First-principles data

PBE predicts that rutile MgF2 in P4_2/mnm, no. 136 ((001)-plane biaxial strain: -2%) has an atomic volume of 11.0 Å³ per atom. As measured, unstrained MgF2 (P42/mnm) has a volume of 10.73 Å³/atom (diffraction). PBEsol gives AgInPBr in P2/m, no. 10 (remark: without LO-TO splitting) a top zone-centre optical mode of 267 cm-1. PET-OMat-S+D3(BJ) (machine-learned potential) predicts that Pb9TiO11 in P4 (-1.5% biaxial strain in the (001) plane) has a strain energy Es of 2.251 meV per atom and a mean in-plane stress σ∥ (positive = tensile) of -1.484 GPa. PBEsol gives CsCl-type RuSi in Pm-3m (-2% uniaxial strain along [110]) a theoretical energy gap of 0.00 eV. In experiments on unstrained RuSi (P213), the band gap is 0.26 eV (electrical transport). HSEsol gives a sheet of HfZrSe4 (+2.4% uniaxial strain in its plane, at right angles to a shortest lattice vector, other dimensions held) a theoretical energy gap of 1.11 eV. LDA gives half-Heusler LuNiSb ((111)-plane biaxial strain: +2.4%) a theoretical energy gap of 0.00 eV. PBEsol gives TaW2N3 in P-6m2, no. 187 (ε_[0001] = -1%, uniaxial) a ⟨ε⊥⟩ of 0.282 %. PBE+D3(BJ) gives a two-dimensional crystal of GaTe (strained -0.75% along both in-plane axes) a theoretical energy gap of 1.58 eV. r²SCAN predicts that YBiV2O8 in I-4 has a directionally averaged hole effective mass (harmonic mean) of 1.512 m_0. revPBE gives PdAuSn8 in C222, no. 21 an atomic volume of 26.6 Å³ per atom. LDA gives Ba4BiSb in I4mm, no. 107 ((001)-plane biaxial strain: -0.8%) an atomic volume of 39.6 Å³ per atom. PBEsol predicts that Cs4MgAs2Cl12 in R-3m, no. 166 ((10-10)-plane biaxial strain: -0.5%) has a strain energy Es of 0.246 meV per atom and a mean in-plane stress σ∥ (positive = tensile) of -0.176 GPa. MACE-MPA-0 (machine-learned potential) predicts that Cd2SnZnO4 in Pmm2, no. 25 has a ΔHf of -1.26 eV per atom. PET-MAD-S 1.6+D3(BJ) (machine-learned potential) predicts that Al2TeSe in P-6m2, no. 187 (sheared by +4.5% between the [11-20] and [0001] axes) has a strain energy Es of 1.327 meV per atom and a shear stress component of 0.316 GPa. revPBE gives Al3P2As in P3m1, no. 156 an average electron effective mass of 0.32 m_0. r²SCAN gives hexagonal Na2CO3 ((0001)-plane biaxial strain: +3%) (remark: doubtful) a directionally averaged hole effective mass (harmonic mean) of 2.296 m_0.